| crystal | symmetry | case | functional | remark | result | expt. |
|---|---|---|---|---|---|---|
| C₁₈H₁₀Cl₂N₂O₄ | P2₁/c | - | PET-MAD-S 1.6+D3(BJ) (machine-learned potential) | - | cell volume per atom 10.1 Å^3/atom | volume = 10.73 Å³/atom (300 K, diffraction) |
| zincblende vanadium monosulfide | - | - | TPSS | - | magnetization M 1.19 μB/atom | - |
| La₃FeO₆ | Cmc2₁ | spins antiparallel between neighbouring (001) planes | optB88-vdW | - | calculated E_g 1.60 eV | - |
| Mg₂Zn₅O₇ | Imm2 | ordered Imm2 structure with 48% unlike-atom pairs | vdW-DF | - | E_rel (reference: Imm2 ordering, 29% unlike pairs) -6.193 meV/atom | - |
| TiMo₂Se₆ | P3m1 | under +1.8% shear between [11̄00] and [112̄0] | HSE06+D3(BJ) | - | calculated E_g 0.00 eV | - |
| lanthanum lutetium oxide | P3m1 | [112̄0] axis strained uniaxially by +1.5% | DFT-PBEsol | - | strain energy per atom 0.285 meV/atom; longitudinal stress in uniaxial tension (+) or compression (−) 0.549 GPa | - |
| Ag₂CuAlTe₄ | I4̄ | keeping the Ag₂CuAlSe₄ lattice | DFT-PBEsol | - | calculated E_g 0.00 eV | - |
| Al₅GaP₅As | Pmm2 | - | GFN1-xTB (tight binding) | - | isotropic shear modulus μ (Hill approximation) 36.01 GPa; isotropic Young's modulus in the Voigt–Reuss–Hill (VRH) scheme 92.06 GPa; Hill-averaged Poisson ratio 0.278; empirically estimated Vickers hardness 5.438 GPa; isotropic aggregate V_P 6.487 km s⁻¹; polycrystalline transverse sound velocity 3.596 km s⁻¹ | - |
| RbTe | Pbam | [100] axis strained uniaxially by +0.8% | DFT-PBEsol | - | lowest zone-center optical phonon frequency (negative if imaginary) 18.06 cm⁻¹ | - |
| NbMoSeTe₃ | P6̄m2 | [11̄00] axis strained uniaxially by -1.5% | r²SCAN+rVV10 | - | average Poisson strain 0.414 % | - |
| TaCoNiGa | F4̄3m | keeping the TaCoNiAl lattice | HSE12s | - | calculated E_g 0.00 eV | - |
| HfTiSi₂O₈ | I4̄m2 | - | SevenNet-l3i5+D3(BJ) (machine-learned potential) | - | formation energy per atom -3.04 eV/atom | - |
| delafossite LaCuO₂ | - | biaxially strained by +0.8% in the (101̄0) plane | hybrid DFT (HSE06) | - | cell parameter along the c axis 17.17 Å; calculated density 5.335 g/cc; average nearest-neighbor distance ⟨d_NN⟩ 1.972 Å; minimum first-shell coordination distance d_min of La 2.440 Å; distance from lanthanum to the furthest atom in its first coordination sphere 2.455 Å; (101̄0) out-of-plane strain -0.683 % | unstrained LaCuO2 (delafossite, R-3m): a = 3.833, c = 17.092 Å |
| Cd₃BeS₂Te₂ | Pm | - | DFT-PBEsol | - | formation energy per atom -0.48 eV/atom | - |
| WTiSeS₃ | - | two-dimensional (2D) nanosheet | DFT (r2SCAN) | doubtful | work function φ 5.95 eV | - |
| NbSn₂ | Fddd | - | DFT (r2SCAN) | - | cell volume per atom 22.5 Å^3/atom | volume = 22.19 Å³/atom (diffraction) |
| orthorhombic beryllium silicon nitride | Pna2₁ | [010] axis strained uniaxially by -1.6% | DFT-PBEsol | without LO-TO splitting | top zone-centre optical mode 938 cm⁻¹ | - |
| NbPtCo2 | Amm2 | - | DFT (LDA) | - | magnetization M 0.19 μB/atom | - |
| Ba₃Mg₄La | P4/mmm | - | hybrid DFT (HSE06) | - | calculated E_g 0.00 eV | - |
| CdBr₃ | C2 | - | vdW-DF2 | doubtful: it relaxed to a cell whose proportions differ from the given one's by over 8% | harmonic average of the effective mass of holes over crystal directions 2.981 m₀ | - |
| BaCrSe₃ | Pm3̄m | keeping the BaMoSe₃ lattice | r²SCAN+SOC | - | D(E) averaged from about 0.2 eV below to about 0.2 eV above E_F 0.650 states/eV per atom; highest spin magnetic moment among all atomic sites 2.975 μB; maximum absolute local orbital moment 0.014 μB | - |
| SiNH₆F | R3m | - | rev-vdW-DF2 | - | median ħω of optical transitions 9.860 eV | - |
| Na3Ba3P2Bi | P-62m | at 3 GPa | hybrid DFT (HSE06) | - | cell volume per atom 28.4 Å^3/atom | - |
| Ti5CoSi2 | P-4m2 | - | MS0 | - | formation energy per atom -0.36 eV/atom | - |
| Ti₄ZrFe₅ | P4/mmm | at p = 6 GPa | PET-OMat-S (machine-learned potential) | - | bulk modulus K 201 GPa | - |
| W2RhNi8 | C2/m | - | DFT (r2SCAN) | - | mean distance between the tungsten site and the 12 closest atoms 2.549 Å | - |
| Nb₂VAu₂ | I4/mmm | - | optB88-vdW | doubtful: it includes the strain energy of another functional's geometry | formation energy per atom -0.14 eV/atom | - |
| Mg₄SSe₂Te | Aem2 | - | DD-r²SCANH | - | calculated E_g 3.44 eV | - |
| silica | C2 | - | DFT-PBEsol | - | lattice parameter a 7.656 Å; lattice parameter b 12.04 Å; cell parameter along the c axis 4.951 Å; calculated density 1.913 g/cc; average nearest-neighbor distance ⟨d_NN⟩ 1.631 Å; ∠(a, c) of the conventional cell 113.9 ° | SiO2 (amorphous, fused quartz fiber): density = 2.2 g/cm³ |
| Sc2TaNbO8 | Pnc2 | at 16 GPa | DFT-PBEsol | - | harmonic average of the effective mass of holes over crystal directions 0.859 m₀ | - |
| CoPt₃Ni₄ | P4/mmm | - | DFT (r2SCAN) | - | cell volume per atom 12.6 Å^3/atom | - |
| LaH₂I | R3̄m | - | r²SCAN+D3(BJ) | - | formation energy per atom -1.23 eV/atom | - |